compound	space group	system	experiment	theory	remark	result
lead indium sulfide (Pb3In2S6)	P3m1	-	-	LDA	-	enthalpy of formation -0.54 eV atom⁻¹
zinc-blende Si0.5Ge0.5	-	-	-	PBE	-	average volume per atom 22.1 Å^3/atom
cobalt nickel silicide (CoNiSi4)	R-3m	-2.4% [0001] uniaxial strain	-	PBE	-	average lateral strain 0.592 %
ordered Ga0.5Al0.5As	P-4m2	-4.5% biaxial strain parallel to (001)	-	PBEsol	-	energy relative to the unstrained structure 35.84 meV per atom; mean in-plane normal stress in the tension-positive convention -5.862 GPa
barium germanide (BaGe)	Cmcm	-2% [001] uniaxial strain	unstrained BaGe (Cmcm): volume 32.45 Å³/atom (diffraction)	PBEsol	-	average volume per atom 31.6 Å^3/atom
orthorhombic PtSi	-	-	-	PBEsol	-	density of states N(E) averaged over approximately EF ± 0.2 eV 0.225 states/eV per atom; Voigt–Reuss–Hill shear modulus 76.17 GPa; isotropic Young's modulus in the Voigt–Reuss–Hill (VRH) scheme 202.4 GPa
K-Y-Pt-Bi compound KYPt2Bi2	Pmm2	-	-	PBE	-	density of states N(E) averaged over approximately EF ± 0.2 eV 0.304 states/eV per atom
ordered NiGe0.5Si0.5	Pmc2_1	[010], [001] shear strain component = +2.25%	-	PET-MAD-S 1.6 (machine-learned potential)	-	energy relative to the unstrained structure 2.528 meV per atom; shear stress τ 2.843 GPa
Cs2AgSbF6	Fm-3m	-	-	PBE0@PBE	-	calculated direct gap Eg,dir 5.399 eV
potassium tungsten oxide (K2W3O9)	P-3m1	-	-	PET-OMAD-S (machine-learned potential)	without LO-TO splitting	highest phonon wavenumber at q = 0 (without LO–TO splitting) 837 cm^-1
B2NP	Pmm2	-	-	PBE+D3(BJ)	-	enthalpy of formation -0.25 eV atom⁻¹
MgAs2O6	Cmmm	-	-	PBE	doubtful: it includes the strain energy of another functional's geometry	enthalpy of formation -1.28 eV atom⁻¹
MgZn5S6	R3	-	-	PBEsol	-	calculated direct gap Eg,dir 2.281 eV
Pd-Fe compound Pd3Fe	R-3m	-	-	PBEsol	-	average volume per atom 14.0 Å^3/atom
nickel selenide (NiSe)	Fm-3m	+0.5% biaxial strain parallel to (001)	unstrained NiSe (P63/mmc): volume 15.51 Å³/atom (diffraction)	PET-OMAD-S (machine-learned potential)	-	average volume per atom 14.8 Å^3/atom
chalcopyrite CuAlS2	I-42d	-	volume 18.57 Å³/atom (diffraction)	PBE	-	average volume per atom 18.9 Å^3/atom
hcp Mg	-	-1% biaxial strain parallel to (0001)	-	PBE	-	density of states N(E) averaged over approximately EF ± 0.2 eV 0.405 states/eV per atom; mean carrier speed at the Fermi energy 10.07 10⁵ m/s; energy relative to the unstrained structure 1.248 meV per atom; mean in-plane normal stress in the tension-positive convention -0.866 GPa
BaSr2Ti2SnO9	P3m1	-	-	rSCAN	-	hole effective mass mh* harmonically averaged over directions 1.167 m0
Bi4Sb2STe8	C2/m	-	-	rVV10	doubtful: the gap is so narrow that the bands may be crossed or inverted	calculated electronic band gap 0.06 eV
14H-SiC	P3m1	-	SiC (α, P63mc): electron mass 0.62 m_e (weighted average over directions)	PBE+D3	-	electron effective mass 0.47 m0
ZrSSe	-	two-dimensional (2D) nanosheet	-	PBEsol	doubtful	IP 5.80 eV
zinc-blende GaP	F-43m	at 4 GPa	GaP (F-43m) at ambient pressure: band gap 2.2 eV (surface-barrier photoresponse)	HSE06@PBE	-	calculated electronic band gap 2.24 eV
Cu2InAlO4	C2/m	+1% biaxial strain in the (001) plane	-	AM05	-	electron effective mass 0.51 m0
bismuth vanadium selenide (BiVSe4)	Cm	-	-	r²SCAN+rVV10	-	density of states N(E) averaged over approximately EF ± 0.2 eV 0.493 states/eV per atom; DOS spin polarization near EF 8.71 %; maximum local spin moment 1.043 μ_B